First-principles data

With AM05, we obtain for Hf<sub>3</sub>N<sub>4</sub> (hafnium(IV) nitride) [R-3m] a calculated bandgap of 0.97 eV. Experiment gives Hf3N4 (I-43d) a band gap of 1.8 eV (at an unstated temperature, by x-ray absorption and emission).
With LDA, we obtain for ordered Hf<sub>0.5</sub>Ti<sub>0.5</sub>Se<sub>2</sub> [P2/m] (under 2 GPa pressure) a calculated bandgap of 0.00 eV.
Calculations on BaSrCdBr6 [Imm2] with r²SCAN yield a calculated bandgap of 2.49 eV.
With PBEsol, we obtain for ordered Mg<sub>0.5</sub>Zn<sub>0.5</sub>Se<sub>0.25</sub>Te<sub>0.75</sub> [P-4m2] a calculated bandgap of 1.58 eV.
With HSE06, we obtain for LaAsO3 [R3m] a calculated bandgap of 5.34 eV.
Calculations on lithium yttrium telluride (LiYTe<sub>2</sub>) [I4<sub>1</sub>/amd] with AM05 yield a calculated bandgap of 0.78 eV.
With PBEsol, we obtain for palladium manganese oxide (PdMnO<sub>2</sub>) [R-3m] (same cell size and shape as PdCoO<sub>2</sub>) a calculated bandgap of 0.00 eV.
With HSE06, we obtain for MgIn<sub>2</sub>Te<sub>4</sub> (magnesium indium telluride) [I4/m] a calculated bandgap of 1.58 eV.
Calculations on gold vanadium selenide (Au<sub>3</sub>VSe<sub>4</sub>) [P-43m] with WC yield a calculated bandgap of 0.50 eV.
With HSE06, we obtain for ordered In<sub>0.8</sub>Al<sub>0.2</sub>P<sub>0.8</sub>Sb<sub>0.2</sub> [Imm2] (+1.5% uniaxial deformation along [010], cell otherwise fixed) a calculated bandgap of 0.92 eV.
With LDA, we obtain for intermetallic VNi<sub>2</sub>Zn [P4/mmm] a calculated bandgap of 0.00 eV.
Calculations on Cd<sub>4</sub>PbSTe<sub>4</sub> [R3m] (same cell size and shape as Cd<sub>4</sub>HgSTe<sub>4</sub>) with HSE06 yield a calculated bandgap of 1.34 eV.
With HSE06, we obtain for Ti3Cu4Ga2 [P-62m] a calculated bandgap of 0.00 eV.
Calculations on ordered In<sub>0.4</sub>Ga<sub>0.4</sub>Al<sub>0.2</sub>P [I-4m2] (same cell size and shape as In<sub>2</sub>Ga<sub>2</sub>AlAs<sub>5</sub>) with HSE06 yield a calculated bandgap of 1.46 eV.
Calculations on LaPO<sub>3</sub> [R3m] with HSE06 yield a calculated bandgap of 4.80 eV.
With HSE06, we obtain for MgCdHg2Se4 [I-42m] (-0.8% uniaxial strain along [100]) a calculated bandgap of 1.07 eV.